Computed values

Crystal & Space group & Case & experiment & Theory & Result \\
\hline
rhombohedral potassium azide & No. 166 & - & KN3 (I4/mcm): volume = 16.62 Å³/atom (diffraction) & AM05 & atomic volume 21 Å^3/atom \\
D022 vanadium trialuminide & - & -2.4% axial strain in the [110] direction & - & DFT (PBE) & calculated energy band gap 0.0 eV \\